Calculations on Ni2AgS4 (P2/m) (-0.8% biaxial strain in the (001) plane) with DFT-PBEsol yield a volume of 16.4 Å³/atom.

In the lab, Al2Se3 (Cc) shows a volume of 24.63 Å³/atom (diffraction). With r2SCAN+D3(BJ), we obtain for Al2Se3 (I41md) a volume of 27.1 Å³/atom.

With PET-OMat-S (machine-learned potential), we obtain for HfAg2Rb2Te4 (C2/m) a volume of 32.7 Å³/atom.

With WC, we obtain for ZnHgCd2S4 (Pm) (Pm atomic arrangement with 62% mixed pairs) a volume of 23.2 Å³/atom.

Calculations on EuI3O9 (P21/c) with CHGNet 0.3.0 (machine-learned potential) yield a volume of 16.3 Å³/atom.

In the lab, TaC (Fm-3m) shows a volume of 11.04 Å³/atom (diffraction). Calculations on rock-salt TaC (Fm-3m) with PET-OMat-S (machine-learned potential) yield a volume of 11.2 Å³/atom.

With DFT-r2SCAN, we obtain for In2Ti6N (P-3m1) a volume of 16.2 Å³/atom.

Experimentally, C12H7NO3 (P-1) at ambient pressure has a volume of 10.20 Å³/atom (293 K, diffraction). With HSE06+D3, we obtain for C12H7NO3 (P-1) (at 2 gigapascals) a volume of 8.9 Å³/atom.

Calculations on W2Ta (Cmmm) with DFT-PBEsol yield a volume of 16.2 Å³/atom.

Calculations on Zr2HfS3Te3 (Cm) (at 6 gigapascals) with r2SCAN+D3(BJ) yield a volume of 23.5 Å³/atom.

With PET-OMAD-S (machine-learned potential), we obtain for Al3Ga2As5 (Cm) a volume of 22.8 Å³/atom.

Calculations on Mo4MgCa3O16 (C2) with DFT-PBEsol yield a volume of 12.2 Å³/atom.

Calculations on Ag3Sn2Sb (P4/mmm) with vdW-DF2 yield a volume of 25.8 Å³/atom.

Calculations on HfZrNi8As4 (Cmmm) (+2% biaxial strain in the (100) plane) with MACE-MPA-0 (machine-learned potential) yield a volume of 13.8 Å³/atom.

With DFT-r2SCAN, we obtain for Al2PtIrMg4 (P-6m2) (at 6 gigapascals) a volume of 16.6 Å³/atom.

With DFT-PBEsol, we obtain for h-zirconium ruthenium phosphide a volume of 14.9 Å³/atom.

With DFT-PBEsol, we obtain for Hf3ZrC2 (Pm) (-2% uniaxial strain along [010]) a volume of 16.0 Å³/atom.

Calculations on Pt5Ir3 (P4/mmm) with DFT-PBEsol yield a volume of 14.7 Å³/atom.

With N12, we obtain for Cu6GeO8 (Fm-3m) (at 6 GPa) a volume of 11.8 Å³/atom.

Calculations on SiS (Imma) with r2SCAN+D3(BJ) yield a volume of 23.6 Å³/atom.

Experimentally, C12H12N2Te2 (P-1) at ambient pressure has a volume of 11.63 Å³/atom (93 K, diffraction). With r2SCAN+D3(BJ), we obtain for C12H12N2Te2 (P-1) (at 3 gigapascals) (remark: doubtful: the cell isn't fully relaxed) a volume of 9.7 Å³/atom.

Calculations on Ir5Ag (P4/mmm) with PET-OMAD-S (machine-learned potential) yield a volume of 14.5 Å³/atom.

With SevenNet-0 (machine-learned potential), we obtain for PdZr2Si2 (Immm) a volume of 17.2 Å³/atom.

Calculations on Ni4CoMn (Pmmm) with DFT-r2SCAN (remark: doubtful) yield a volume of 11.1 Å³/atom.

With DFT-HSE06, we obtain for BiCd2AcO6 (R3) (-1.2% equibiaxial strain in (0001)) a volume of 15.1 Å³/atom.

Calculations on WMoN4 (P-6m2) (+1% equibiaxial strain in (11-20)) with DFT-PBEsol yield a volume of 9.5 Å³/atom.

Measurements on unstrained HfN (Fm-3m) find a volume of 11.53 Å³/atom (diffraction). Calculations on HfN (P-62m) (-3% biaxial strain in the (0001) plane) with DFT-PBEsol yield a volume of 11.9 Å³/atom.

In experiments on WP (Pnma), the volume is 14.39 Å³/atom (diffraction). Calculations on WP (tungsten phosphide) (I41/amd) with MACE-MPA-0 (machine-learned potential) yield a volume of 15.0 Å³/atom.

With PBE0, we obtain for CdInAgSiSe4 (I-4) a volume of 28.9 Å³/atom.

With DFT-r2SCAN, we obtain for SnGeO4 (I-4m2) a volume of 12.0 Å³/atom.

With DFT-HSE06, we obtain for AuInSe2 (R-3m) a volume of 22.1 Å³/atom.

Measurements on unstrained Pd2Si (P-62m) find a volume of 13.94 Å³/atom (diffraction). Calculations on Pd2Si (P-62m) (-2% biaxial strain in the (10-10) plane) with HISS yield a volume of 13.7 Å³/atom.